hexagonal Al3AuPt2Zr3 [P-62m] | PBEsol (remark: without LO-TO splitting) | top optical phonon 332 cm⁻¹
orthorhombic CuSe3TlZr [Cmcm], (1 1 0)-oriented surface, 7.4 Å slab | LDA (remark: doubtful: it includes the strain energy of another functional's geometry) | surface energy 0.5 J/m²
tetragonal Ga3Ti2 [P4/m], (1 1 0)-oriented surface, 17.6 Å slab | HSE06 (remark: doubtful: it includes the strain energy of another functional's geometry) | surface energy 2.2 J/m²
tetragonal Mg2Sn5 [P4/mbm], (1 0 0)-oriented surface, 10.4 Å slab | WC | calculated band gap 0.0 eV
tetragonal As3Ga2In [P-4m2] | HSE06 | calculated widest gap near the Fermi level 0.809 eV | calculated gap between filled and empty levels 0.809 eV
K2IrO4 [C2/m] | PBEsol | volume 15 Å³ per atom
Co3PdNi2 [P-6m2], neutral Co-on-Pd antisite, 54-atom cell | r2SCAN | mean outward shift of the defect site's first shell of neighbours -0.036 Å | largest shift of a host atom 0.040 Å
Co6AgCu [C2/m], Ir substituting for Co (next to 2 Ag, 8 Co and 2 Cu), 1 in 24 | optB88-vdW (remark: doubtful: it includes the strain energy of another functional's geometry) | substitution energy 0.0 eV
tetragonal Cu3MoTi4 [P4/mmm], Nb at the Mo position, site fraction 1/4 | r2SCAN | density of states within about 0.4 eV of the Fermi level 0.889 states/eV per atom | spin polarisation near the Fermi level 5.08 % | net spin moment of the cell 9.366 μB | largest spin moment on one atom 0.776 μB
monoclinic Ga2In2S3Se [Cm] | SCAN | calculated smallest direct gap 1.376 eV
hexagonal LaMgRu [P-62m], (10-10)-oriented surface, 18.8 Å slab | MGGAC | work function 2.7 eV
hexagonal BiMg14Mn [P-6m2], neutral Mg-site vacancy (next to 2 Bi and 10 Mg), supercell of 32 atoms | HSE06 | density of states within about 0.4 eV of the Fermi level 0.385 states/eV per atom | spin polarisation near the Fermi level -4.14 % | net spin moment of the cell 8.23 μB | largest spin moment on one atom 4.611 μB
SrScSb [P4/nmm], neutral Sr interstitial, 24-atom cell | HSE06 | density of states within about 0.4 eV of the Fermi level 0.597 states/eV per atom
monoclinic S4Sb6Se2Te3 [Cm] | HSE06+D3(BJ) | calculated band gap 0.6 eV
rhombohedral CuLa2Si [R3m], neutral Si self-interstitial, relative to the pure elements, supercell of 32 atoms | r2SCAN | defect formation energy -0.7 eV
BaCu2Si [P63/mmc] | MACE-MPA-0 (machine-learned potential) | volume 22 Å³ per atom
In3GaAs3Sb [Pmm2], neutral In vacancy (next to 3 As and 1 Sb), 32-atom cell | r2SCAN-L | calculated gap between filled and empty levels 0.000 eV
BiInO2, (10-10) surface slab, roughly 9 angstroms thick, using the ordered phase's crystallographic axes, outermost bismuth atoms replaced by arsenic | PBEsol | work function 4.4 eV
MgZn2Se2Te [Cm], (010) surface, 4.2 Å film | PBEsol | electron affinity 3.2 eV
Fe3Ge [Fm-3m] | PBEsol | largest spin moment on one atom 2.563 μB [experiment: Fe3Ge (Pm-3m): ordered moment 2.2 μB (for Fe, magnetization and Mossbauer spectroscopy)]
Rb2VCl4Br2 [I4/mmm], Ba substituting for Rb, 1 in 8 | PBEsol | substitution energy -2.9 eV
monoclinic BaGe3Sr [C2/c], Bi at the Ge position (site 2 of 3), site fraction 1/18 | r2SCAN | density of states within about 0.4 eV of the Fermi level 0.384 states/eV per atom
tetragonal Ni3WZn2 [P4/mmm], (1 0 1)-oriented surface, 12.9 Å slab | AM05 (remark: doubtful: it includes the strain energy of another functional's geometry) | surface energy 2.8 J/m²
tetragonal AuPd4Zn5 [P4/mmm], (1 1 0)-oriented surface, 4.1 Å slab | r2SCAN+rVV10+SOC | density of states within about 0.2 eV of the Fermi level 0.374 states/eV per atom